First-principles data

At the PET-MAD-S 1.6 (machine-learned potential) level, NaGaSi in P6_3/mmc (remark: without LO-TO splitting) shows a top optical phonon of 393 cm-1.

At the PBEsol level, CaPd3B in P4mm (shear strain of +3% between the [001] and [110] directions) (remark: without LO-TO splitting) shows a top optical phonon of 530 cm-1.

At the LDA level, Ca2Al2S2Se3 in P-3m1 (remark: without LO-TO splitting) shows a top optical phonon of 573 cm-1.

According to PBEsol, Hf2W3 in R-3m (on the lattice of Ti2W3) (remark: without LO-TO splitting) has a top optical phonon of 210 cm-1.

According to LC-ωPBE, ordered Cd0.8Zn0.2Te in I-4m2 (remark: without LO-TO splitting) has a top optical phonon of 192 cm-1.

At the r²SCAN level, ordered CdS0.75Se0.25 in I4/mmm (+2% strain along the [100] axis, no transverse cell relaxation) (remark: without LO-TO splitting) shows a top optical phonon of 248 cm-1.

According to Stillinger-Weber (force field), β-HgS in F-43m (-0.5% uniaxial strain along [001]) (remark: without LO-TO splitting) has a top optical phonon of 350 cm-1. In experiments on HgS (F-43m), the highest zone-centre phonon is 177 cm⁻¹ (film, optical spectra).

According to PBEsol, η-Ti3N2 (pressure: 4.5 GPa) (remark: without LO-TO splitting) has a top optical phonon of 576 cm-1.

According to rVV10, CaMgRb2I6 in Pm (remark: without LO-TO splitting) has a top optical phonon of 223 cm-1.

According to HSE06, CdZn4S2Te3 in R3m (remark: without LO-TO splitting) has a top optical phonon of 321 cm-1.

At the HSE06 level, Na2TlInBr4 in P2/m (+1.5% uniaxial deformation along [100]) (remark: without LO-TO splitting) shows a top optical phonon of 141 cm-1.

At the HSE06 level, NaLi2As in R3m (remark: without LO-TO splitting) shows a top optical phonon of 449 cm-1.

According to HSE06, LaCoAl5 in P4/mmm (pressure: 6 GPa) (remark: without LO-TO splitting) has a top optical phonon of 411 cm-1.

At the HSE06 level, La2Au4Zn2GaSn in C222 (remark: without LO-TO splitting) shows a top optical phonon of 186 cm-1.

At the HSE06 level, Zr2RuAl3 in R-3m (remark: without LO-TO splitting) shows a top optical phonon of 459 cm-1.

According to r²SCAN, half-Heusler ZrPdSn (remark: without LO-TO splitting) has a top optical phonon of 196 cm-1.

According to r²SCAN, CaMgS2 in P4/mmm (remark: without LO-TO splitting) has a top optical phonon of 330 cm-1.

According to HSE06, AgCd2InS4 in I-42m (at 3 GPa) (remark: without LO-TO splitting) has a top optical phonon of 334 cm-1.

According to PET-MAD-S 1.6 (machine-learned potential), ordered Ta0.5Nb0.5Pt in C2/m (biaxial ε∥ = +2.4%, (001) plane) (remark: without LO-TO splitting) has a top optical phonon of 227 cm-1.

At the PBEsol level, Al3N2As in I-4m2 (in the unit cell of Al3N2P) (remark: without LO-TO splitting) shows a top optical phonon of 651 cm-1.

According to r²SCAN, Ga2AlP2As in Imm2 (remark: without LO-TO splitting) has a top optical phonon of 434 cm-1.

At the r²SCAN level, HfTi2V6Mn3 in Immm (remark: without LO-TO splitting) shows a top optical phonon of 315 cm-1.

At the PET-MAD-S 1.6 (machine-learned potential) level, NaAlAsH in P6_3mc (pressure: 3 GPa) (remark: without LO-TO splitting) shows a top optical phonon of 1711 cm-1.

According to r²SCAN, ZrRh2Li in P4/mmm (shear strain of +1.2% between the [110] and [001] directions) (remark: without LO-TO splitting) has a top optical phonon of 446 cm-1.